Simulation summary

compound	symmetry	case	method	remark	result	lab value
Ba2LaTaSe6	R-3	-	evGW@r2SCAN	-	calculated band gap 1.70 eV	-
Mn2FeGa	P4/mmm	-	WC	-	magnetic moment 1.44 μB/atom	Mn2FeGa (tetragonal Heusler (D0_22-type), I4/mmm): saturation moment per atom = 0.1775 μB (5 K, magnetometry)
tetragonal LiZnPO4	I-4	-	r2SCAN+D3(BJ)-ATM	-	mean electronic relative permittivity 2.595; long-wavelength refractive index (mean over directions) 1.611; birefringence (extraordinary less ordinary index) 0.017	-
monoclinic BiTeS	C2/m	+3.6% axial strain along [010] at fixed cross-section	PBEsol	without LO-TO splitting	highest zone-center phonon 180 cm-1	-
monoclinic Sr2PbSnO6	P21/c	under an applied pressure of 8 GPa	r2SCAN	-	lowest optical phonon at the zone centre (negative if imaginary) 87.53 cm⁻¹	-
Ni2SiO4	Fd-3m	+1.6% biaxial strain in the (110) plane	LDA	-	magnetic moment 0.57 μB/atom	-
orthorhombic NbV2CN2	Amm2	-	SCAN	-	density of states within about 0.2 eV of the Fermi level 0.573 states/eV per atom	-
Mo5Nb3	P4/mmm	-	r2SCAN+D3(BJ)-ATM	-	formation energy -0.13 eV/atom	-
trigonal HfZrTiS6	P3m1	-	LDA (VWN)	-	calculated band gap 0.32 eV	-
orthorhombic CaPdGa2Si	Imm2	-	PBEsol	-	bulk modulus 89 GPa	-
Ti3Cu4Ga2	P-62m	-	r2SCAN	-	resistivity from phonons at 300 K (in the basal plane) 84.19 μΩ cm; resistivity from phonons at 300 K (along c) 26.25 μΩ cm; electron-phonon coupling constant λ 0.287; electrons' mean free path at 300 K 5.082 nm	-
rhombohedral Ti2CuAl3	R-3m	under biaxial strain of +2.25% in the (11-20) plane	MACE-MPA-0 (machine-learned potential)	without LO-TO splitting	highest zone-center phonon 436 cm-1	-
M-fergusonite LuNbO4	-	-	RS-DDH	-	calculated band gap 5.81 eV	-
triclinic FrRuCl2F4	P-1	-	r2SCAN	not the ground state	formation energy -1.96 eV/atom	-
B2NP	I-42d	-1.2% biaxial strain in the (001) plane	SevenNet-l3i5 (machine-learned potential)	-	energy relative to the unstrained cell 3.266 meV/atom; mean in-plane stress, positive in tension -5.164 GPa	-
tetragonal RhNi2Co3	P4/mmm	-	PBEsol	-	bulk modulus 236 GPa	-
orthorhombic MgCdZn4Se6	Pmm2	-	PBEsol	doubtful	mean electronic relative permittivity 6.995; mean lattice thermal conductivity at 300 K 7.070 W/(m K); mean lattice thermal conductivity at 300 K with a single isotope of each element 7.289 W/(m K); long-wavelength refractive index (mean over directions) 2.645	-
orthorhombic CsAgSiC	Ama2	-	r2SCAN+D3(BJ)	doubtful: it relaxed to a cell whose proportions differ from the given one's by over 8%	formation energy 0.70 eV/atom	-
monoclinic CaWO4	P2/c	under biaxial strain of -1.6% in the (100) plane	r2SCAN+rVV10	-	calculated band gap 3.87 eV	-
tetragonal Ti2Ni3Al	P4/mmm	-	HSE06	-	volume 12.9 Å³/atom	-
WRuIr2	P4/mmm	-	PET-OMat-S (machine-learned potential)	-	elastic constant C44 249.6 GPa; Poisson's ratio (Hill average) 0.245; longitudinal speed of sound in a polycrystal 5.583 km/s; transverse speed of sound in a polycrystal 3.245 km/s; elastic Debye temperature 438.4 K	-
tetragonal AgHg2GaTe4	I-42m	-	PBEsol+D3	-	formation energy -0.16 eV/atom	-
spinel Ni2GeO4	-	under biaxial strain of -1% in the (001) plane	PBEsol	-	largest spin moment on one atom 1.560 μB; energy relative to the unstrained cell 1.872 meV/atom; mean in-plane stress, positive in tension -3.089 GPa	unstrained Ni2GeO4 (spinel, Fd-3m): ordered moment = 2.2 μB (for Ni, neutron diffraction)
monoclinic Cs2SrZn2Se4	C2/m	-	PET-OMAD-S+D3(BJ) (machine-learned potential)	-	shear modulus (Hill average) 21.40 GPa; Young's modulus (Hill average) 51.95 GPa; Poisson's ratio (Hill average) 0.214; longitudinal speed of sound in a polycrystal 3.353 km/s; transverse speed of sound in a polycrystal 2.022 km/s; elastic Debye temperature 218.7 K	-